Calculations on HfSc2Pt2Ag3 [Amm2] with r²SCAN-L yield a volume of 19.1 Å³/atom. With HISS, we obtain for RuBi2 [Pnnm] a volume of 23.2 Å³/atom. With PET-OMAD-S (machine-learned potential), we obtain for Mg4La2PtAg [Amm2] a volume of 23.7 Å³/atom. With r²SCAN+rVV10, we obtain for FePt4 [I4/m] a volume of 14.7 Å³/atom. With DFT-PBEsol, we obtain for YAlO3 (yttrium orthoaluminate) [Imma] a volume of 10.1 Å³/atom. When YAlO3 (P63/mmc) is measured, the volume is 12.34 Å³/atom (diffraction). Calculations on Cd3BPO7 [Cm] with SevenNet-l3i5 (machine-learned potential) yield a volume of 13.8 Å³/atom. With PET-OMat-S+D3(BJ) (machine-learned potential), we obtain for Y5ScN6 [C2/m] a volume of 13.9 Å³/atom. Calculations on AgAl3 [P4/nmm] with DFT-r2SCAN yield a volume of 16.3 Å³/atom.